crystal  symmetry  case  experimental value  functional  remark  ionization potential (IP) [eV]
beta-germanium nitride  No. 176  (0001) face, thickness t = 4.6 Å  -  PBEsol  -  6.1
cesium hexachlorostannate  No. 225  (111) face, thickness t = 5.8 Å  -  revPBE  -  6.7
YScO3  P21/m  (010) surface, 5.6 Å film  -  WC  -  4.2
Cd2In2O5  No. 164  two-dimensional structure, N = 2 layers  -  PBE+D3(BJ)  -  7.6
wurtzite ZnTe  P63mc  (11-20) surface, 8.5 Å film  ZnTe (phase not stated): ionisation energy 5.76 eV (photothreshold)  PBEsol  -  5.4
ordered Mg0.5Zn0.5F2  No. 65  (100) face, thickness t = 13.4 Å  -  PBE0@PBE  -  11.3
PbZnSSe  No. 156  (11-20) face, thickness t = 7.9 Å  -  PBEsol  doubtful: the cells may differ in a second way, such as a distortion that only some of them made, so their differences needn't come from the stated change  5.4
Bi3SbTe6  No. 8  two-dimensional structure, 1-layer  -  HSE06@PBE  -  5.5
Ge2SSe  -  sheet  -  rev-vdW-DF2  -  4.6
CuInPI  R3m  (11-20) surface, 10.3 Å film  -  LDA  -  5.1
HfZrTiSe6  No. 146  two-dimensional structure, 1-layer  -  RPBE  -  5.2
ordered Mg0.5Zn0.5S0.5Se0.5  No. 156  (11-20) face, thickness t = 8.1 Å  -  PBE  -  6.2
boron phosphide  -  (110)-oriented film, t ≈ 11 Å, outermost P atoms replaced with As  -  r²SCAN+rVV10  -  5.5
BiSbTe3  No. 11  two-dimensional structure, N = 2 layers  -  r²SCAN+D3(BJ)  -  5.1
InGaTe2  P63mc  sheet, 3 layers  -  PBE+D3(BJ)  doubtful  4.7
ordered In0.5Ga0.5P0.5As0.5  -  (11-20)-oriented film, about 8 Å thick, orientation given in the ordered crystal's axes, with nitrogen in place of the outermost arsenic  -  HSE06@PBE  -  5.7
layered α-lithium aluminate  -  (11-20) face, thickness t = 7.0 Å  -  PBEsol  -  5.7
cotunnite-type CaH2  Pnma  (010) surface, 7.1 Å film  -  PBEsol  -  4.5
B-tantalum pentoxide  No. 15  (001) face, thickness t = 5.4 Å  -  r2SCAN  -  7.8
ordered Ga0.6Al0.4As0.6Sb0.4  No. 119  (100) face, thickness t = 4.2 Å  -  PBE  -  5.0
4H-gallium selenide  -  two-dimensional structure, N = 3 layers  GaSe (P-6m2): ionisation energy 5.4 eV (ultraviolet photoemission in ultrahigh vacuum)  HSE06@PBE  -  5.7
SrCaPBr  No. 123  (110) face, thickness t = 9.2 Å  -  revPBE+D3  -  3.2
Na3As-type sodium antimonide  -  (0001) face, thickness t = 4.7 Å  Na3Sb (P63/mmc): ionisation energy 3.1 eV (film, effective photoemission threshold of photocathode)  PBEsol  -  2.8
orthorhombic MgSiN2  Pna21  (100) surface, 10.6 Å film  -  PBE+D3  -  4.6
ordered Ge0.5SiSn0.5C  No. 119  (100) face, thickness t = 3.5 Å  -  r2SCAN  -  3.9
thallium bismuth sulfide  No. 166  (11-20) face, thickness t = 8.2 Å  -  PBEsol  -  4.7
Cd3SeS2  No. 44  (100) face, thickness t = 10.4 Å  -  r2SCAN  -  6.1
carbon  -  substitutional F impurity (FC) in a sheet, +3.2% in-plane biaxial strain, 1 in 32 substituted  -  PBE  -  4.9
BaSrCl4  P4/mmm  (101) surface, 8.2 Å film  -  PBEsol+D3  -  6.9
LiBiCl4  No. 12  two-dimensional structure, 1-layer  -  RPBE+D3  -  7.4
wurtzite GaAs  P63mc  (11-20) surface, 12.0 Å film  GaAs (F-43m): ionisation energy 5.56 eV  PBE  -  5.0
ordered Ge0.5Si0.5O2  No. 65  (010) face, thickness t = 6.2 Å  -  PBE  -  7.9